Computed values

Zr4C2SbS [P-6m2, No. 187], substitutional hafnium impurity at the zirconium site (site 1 of 2), 1 of 16 replaced by r2SCAN+rVV10+SOC => DOS near EF (about ±0.4 eV) 0.362 states/eV per atom
Pt2Cu [Pnma], (001) surface, 4.1 Å film by GGA-PBEsol => DOS near EF (about ±0.2 eV) 1.377 states/eV per atom
palmierite-type Ba3Nb2O8, substitutional calcium impurity at the barium site (6-fold site), 1 of 12 replaced by r²SCAN => energy of substitution 0.55 eV
Hf2Nb3C5 [C2/m, No. 12], substitutional molybdenum impurity at the niobium site (site 1 of 2), 1 of 9 replaced by HSE => energy of substitution 1.53 eV
BGe5N8 [P1], close pair by r2SCAN+D3(BJ)-ATM => theoretical widest band gap in the vicinity of the Fermi level 2.553 eV, theoretical energy gap between occupied and unoccupied states 0.000 eV
YTaN2(10-10) surface [R-3m, No. 166], 5.6 Å thick layer by r²SCAN => DOS near EF (about ±0.2 eV) 0.411 states/eV per atom
CoPt8(100) surface [I4/mmm, No. 139], 4.1 Å thick layer by r²SCAN => E_surf 2.19 J/m^2
K2Sc2As2O [I4/mmm, No. 139] by DFT-LDA => theoretical energy gap between occupied and unoccupied states 0.000 eV
delafossite ScAgO2(11-20) surface [R-3m, No. 166], 8.0 Å thick layer by optB88-vdW => electron affinity (EA) 2.92 eV
PbFCl-type BaFI(100) surface, 6.9 Å thick layer by r²SCAN => ionization energy 5.02 eV
SrBiO2Cl [P21/m, No. 11] by HSE => theoretical minimum direct band gap 5.105 eV [experiment: SrBiO2Cl (Cmcm): band gap 3.5 eV (powder)]
BaSrSi(110) surface [F-43m, No. 216], 10.9 Å thick layer by MACE-MPA-0+D3(BJ) (machine-learned potential) => E_surf 0.61 J/m^2
Sr2Ti2As2OF2(100) surface [I4/mmm, No. 139], 6.0 Å thick layer by r²SCAN => average nearest-neighbor distance 2.299 Å, distance between the top and bottom atomic planes of the slab 4.267 Å, minimum interatomic distance 1.942 Å
Sr2CoTcO6 [I4/m, No. 87] by GGA-PBEsol (remark: not the ground state) => atomic volume 11.7 A^3/atom
CsFeS2O8 [P-3, No. 147], neutral oxygen vacancy (2-fold site), supercell size: 36 atoms by HSE (remark: not the ground state) => theoretical widest band gap in the vicinity of the Fermi level 2.614 eV, theoretical energy gap between occupied and unoccupied states 2.614 eV, total spin moment per cell 15 Bohr magnetons, maximum atom-resolved spin moment 4.196 Bohr magnetons
MnPd4Al5(101) surface [P4/mmm, No. 123], 11.8 Å thick layer by r²SCAN (remark: doubtful) => work function 4.35 eV
Sr8BiSb5 [I-4, No. 82], neutral oxygen interstitial, supercell size: 28 atoms by LAK => DOS near EF (about ±0.4 eV) 0.534 states/eV per atom
K2CuBrCl6 [I4/mmm, No. 139] by r²SCAN => atomic volume 28.6 A^3/atom
BaRuRhP2 [I-4m2, No. 119], neutral ruthenium vacancy, 25-atom cell, chemical potentials of the pure elements by SOGGA (remark: doubtful: it includes the strain energy of another functional's geometry) => ΔEf 2.30 eV
AuCu3 [Pmmm], neutral Au vacancy, 32-atom cell, Au-rich by MACE-MPA-0 (machine-learned potential) => ΔEf 1.13 eV
La4GeAsS2 [P2/m, No. 10], neutral arsenic vacancy, supercell size: 32 atoms by GGA-PBEsol => DOS near EF (about ±0.4 eV) 0.455 states/eV per atom
Rb2Ag2ZrSe2Te2 [C2, No. 5], substitutional barium impurity at the rubidium site, 1 of 8 replaced by r²SCAN (remark: doubtful: the moment doesn't fit the electron count, so bands are partly filled on this k-mesh) => total spin moment per cell 0.750 Bohr magnetons, maximum atom-resolved spin moment 0.210 Bohr magnetons
ordered CdS0.6Se0.4 [Immm, No. 71], neutral sulfur vacancy (site 1 of 2), 30-atom cell, chemical potentials of the pure elements by r2SCAN+D4+SOC (remark: doubtful: it includes the strain energy of another functional's geometry) => ΔEf 3.07 eV
MgCd5S6 [R3], Sb substituting for S (site 4 of 4), 4.17% Sb by DD-PBE0 (remark: doubtful: the k-mesh, or the interpolation on it, may be too coarse) => theoretical widest band gap in the vicinity of the Fermi level 0.995 eV
Pd2CuSn [P4/mmm, No. 123], neutral palladium vacancy (next to 4 Cu, 4 Pd and 4 Sn), supercell size: 32 atoms by MS0 => DOS near EF (about ±0.4 eV) 0.457 states/eV per atom
BaAlAsPO8 [P3m1, No. 156] by MACE-MPA-0 (machine-learned potential) => B0 73 GPa
Rh3Bi2Se2 [C2/m, No. 12], substitutional phosphorus impurity at the selenium site, 1 of 8 replaced by GGA-PBEsol => DOS near EF (about ±0.4 eV) 0.493 states/eV per atom
YMoN3 [C2/c] by GGA-PBEsol => atomic volume 14.4 A^3/atom
ordered In0.5Ga0.5S0.25Se0.75 [P1, No. 1], substitutional bismuth impurity at the sulfur site (site 2 of 2), 1 of 4 replaced by r2SCAN+D3(BJ) => cell length a 3.875 Å, lattice parameter b 6.661 Å, unit cell dimension c 17.09 Å, average of the 3 shortest interatomic distances from the doping site 2.786 Å, volumetric strain based on volume per atom 2.259 %
Sc2Au3Ag [P4mm], (110) surface, 12.4 Å film by r²SCAN => DOS near EF (about ±0.2 eV) 0.535 states/eV per atom
Ta4VGe3 [I4/mcm, No. 140] by GGA-PBEsol (remark: without LO-TO splitting) => highest Γ-point phonon frequency 330 1/cm
Cs2KCr3Te6 [C2/m, No. 12] by B3LYP => total magnetic moment per atom 0.75 μB/atom